Simulation summary

- Ga4Ti2Er in I4/mmm, #139, +1.5% biaxial strain in the (001) plane: DFT (PBEsol) (remark: doubtful) density of states within about 0.2 eV of the Fermi level 2.093 states/eV per atom, spin polarisation near the Fermi level -60.25 %, energy relative to the unstrained cell 29.24 meV/atom
- MoTiZrO6 in Cm, #8: r2SCAN meta-GGA largest spin moment on one atom 1.610 μB
- IrAgS4 in P2/m: r2SCAN meta-GGA formation energy -0.3 eV per atom
- fcc Cr: DFT (PBEsol) volume 11 Å³ per atom [lab value: volume = 12.46 Å³/atom (diffraction)]
- CoCuAl6 in P-6m2: r2SCAN meta-GGA (remark: doubtful) density of states within about 0.2 eV of the Fermi level 0.340 states/eV per atom
- ZrLa2CaO6 in R3, #146, on the lattice of CaY2ZrO6: DFT (PBEsol) calculated band gap 4.4 eV
- VNaCs2ClF5 in I4mm, #107, spins alternating (101) planes: HSEsol calculated band gap 3.5 eV
- ZnSe in P6_3mc, #186, started as P63mc (form 1): DFT (PBEsol) formation energy -0.7 eV per atom [lab value: ZnSe (F-43m): formation enthalpy = -163.2 kJ/mol (298 K)]
- Ru3Ga in Pm-3m, on the lattice of Fe3Ga: r2SCAN meta-GGA density of states within about 0.2 eV of the Fermi level 1.116 states/eV per atom, mean Fermi velocity 3.444 10⁵ m/s, shear modulus (Hill average) 98.87 GPa, Young's modulus (Hill average) 277.2 GPa, elastic constant C11 540.4 GPa, elastic constant C12 436.3 GPa
- V2TiC2 in Immm, #71: HSE06 hybrid DFT (remark: without LO-TO splitting) highest zone-center phonon frequency 714 cm⁻¹
- NbHf3CN2 in Imm2, #44, +1% uniaxial strain along [001]: rSCAN density of states within about 0.2 eV of the Fermi level 0.394 states/eV per atom
- LiTiZr2O6 in I4/m: SevenNet-0 (machine-learned potential) (remark: without LO-TO splitting) highest zone-center phonon frequency 805 cm⁻¹
- Pt2PdSbTe in P2_1/m, #11, on the lattice of PdPt2AsTe: rMS-RPBEl (remark: doubtful: the cells may differ in a second way, such as a distortion that only some of them made, so their differences needn't come from the stated change) density of states within about 0.2 eV of the Fermi level 0.362 states/eV per atom
- CdZn4O5 in I4/mmm: r2SCAN meta-GGA lattice constant a 3.127 Å, lattice constant c 21.68 Å, density 7.110 g/cm³, mean distance to the nearest neighbour 2.088 Å
- RuTiHf2 in P4/mmm, #123: r2SCAN meta-GGA elastic constant C13 103.1 GPa, elastic constant C33 191.1 GPa, elastic constant C44 72.88 GPa, Poisson's ratio (Hill average) 0.298, longitudinal speed of sound in a polycrystal 4.505 km/s, transverse speed of sound in a polycrystal 2.417 km/s
- Ag4Mg2Ca in I4/mmm, #139: SevenNet-0 (machine-learned potential) elastic constant C44 14.80 GPa, Poisson's ratio (Hill average) 0.360, longitudinal speed of sound in a polycrystal 3.670 km/s, transverse speed of sound in a polycrystal 1.715 km/s, elastic Debye temperature 208.1 K
- PuB2C in R-3m: r2SCAN meta-GGA density of states within about 0.4 eV of the Fermi level 0.609 states/eV per atom, spin polarisation near the Fermi level 65.33 %, largest spin moment on one atom 4.345 μB
- ErP in P6_3/mmc, #194: DFT (PBEsol) calculated band gap 0.0 eV
- antiperovskite InLa3N in Pm-3m, #221, +3% biaxial strain in the (001) plane: AM05 lowest optical phonon at the zone centre (negative if imaginary) 82.03 cm⁻¹
- ordered Sn3Te0.5Se0.5 in Pmm2, #25, +1.6% biaxial strain in the (010) plane, other dimensions held: DFT (PBEsol) (remark: doubtful) density of states within about 0.4 eV of the Fermi level 0.413 states/eV per atom, energy relative to the unstrained cell 4.836 meV/atom
- Co5WCr2 in Cmmm, #65: SOGGA net magnetic moment 0.0 μB per atom
- Pd7Ge in Fm-3m, +2.4% biaxial strain in the (001) plane: GFN1-xTB (tight binding) volume 15 Å³ per atom
- AlPt2 in Pnma, #62, +1% biaxial strain in the (100) plane: DFT (PBEsol) volume 15 Å³ per atom
- ZnCu2SiTe4 in Ama2, #40: DFT-LDA (remark: doubtful: it includes the strain energy of another functional's geometry) energy relative to the I-42m order 3.097 meV/atom